Simulation summary

Q: What does HSE06 give for C14H12N4 (P-1)?
A: The calculated band-gap energy is 3.50 eV.

Q: What does HSE06 give for Tl2S (P31m)?
A: The calculated band-gap energy is 1.35 eV.
As measured, Tl2S (R-3) has a band gap of 1.0 eV (approximate).

Task: estimate the HSE06 result for K3LiU2Te6 (C2/m).
Answer: calculated band-gap energy 1.91 eV

Q: What does HSE06 give for Na2CdUCl8 (P2/m)?
A: The calculated band-gap energy is 3.25 eV.

Q: What does HSE06 give for KBe4SbO7 (P63mc)?
A: The calculated band-gap energy is 5.53 eV.

Task: estimate the HSE06 result for Na2ZnF5 (Immm).
Answer: calculated band-gap energy 0.42 eV

Q: What does HSE06 give for Mo3S4 (P-1)?
A: The calculated band-gap energy is 0.00 eV.
As measured, Mo3S4 (Mo6PbS8 type, R-3) has a band gap of 0 eV (a metal, no gap).

Q: What does HSE06 give for BiGa2OF7 (Imm2)?
A: The calculated band-gap energy is 6.00 eV.

Q: What does HSE06 give for ScO2 (C2/m)?
A: The calculated band-gap energy is 5.31 eV.

Q: What does r2SCAN give for BaCu2F8 (I422)?
A: The calculated band-gap energy is 1.95 eV.

Task: estimate the r2SCAN result for HfPd14Zn (P4/mmm).
Answer: calculated band-gap energy 0.00 eV

Task: estimate the HSE06 result for PtO2 (R-3m).
Answer: calculated band-gap energy 3.05 eV
Experiment gives PtO2 (P-3m1) a band gap of 1.3 eV (film, optical).

Q: What does r2SCAN give for Ca2NbN3 (Cmce)?
A: The calculated band-gap energy is 2.24 eV.

Task: estimate the r2SCAN result for Sc4Ag3Al (R-3m).
Answer: calculated band-gap energy 0.00 eV

Task: estimate the r2SCAN+rVV10 result for RbHg2VBr8 (P-1).
Answer: calculated band-gap energy 0.89 eV

Q: What does HSE06 give for MnFeF5·2H2O (Imma)?
A: The calculated band-gap energy is 2.58 eV.

Q: What does HSE06 give for Cu2C3S3 (P-1)?
A: The calculated band-gap energy is 0.00 eV.

Task: estimate the HSE06 result for C28H22N2O18Sm2 (P-1) (remark: 4f levels left out).
Answer: calculated band-gap energy 4.06 eV

Q: What does HSE06 give for C11H6AgNO4 (P-1)?
A: The calculated band-gap energy is 3.40 eV.

Task: estimate the HSE06 result for K2AgCl2F2 (Cmce).
Answer: calculated band-gap energy 1.95 eV

Q: What does r2SCAN give for Li2GaH5 (I41/amd)?
A: The calculated band-gap energy is 4.00 eV.

Task: estimate the r2SCAN result for WNi6Pd (P4/mmm).
Answer: calculated band-gap energy 0.00 eV

Task: estimate the HSE06 result for MgHg4Te5 (P3m1).
Answer: calculated band-gap energy 0.29 eV

Task: estimate the HSE06 result for Sr9Ge3N2 (P-3m1).
Answer: calculated band-gap energy 0.00 eV